YbPt (Pm-3m, #221), -1.2% biaxial strain in the (111) plane; DFT-r2SCAN (remark: doubtful); volume per atom 20 Å3/atom; vs experiment: unstrained YbPt (Pnma): volume = 20.63 Å³/atom (diffraction)
kotulskite (PdTe) (P63/mmc); optB88-vdW; Debye temperature from elastic constants 184.0 K; vs experiment: Debye temperature = 213 K (NiAs-type hexagonal, single crystal, calorimetric, low-temperature specific heat)
Mg2LaZnSb3 (P63/mmc, #194); DFT-PBEsol; hole effective mass mh* harmonically averaged over directions 0.111 m₀
In2Bi (Fm-3m); SCAN; mean density of states in a window of roughly ±0.2 eV centred on EF 0.715 states/eV per atom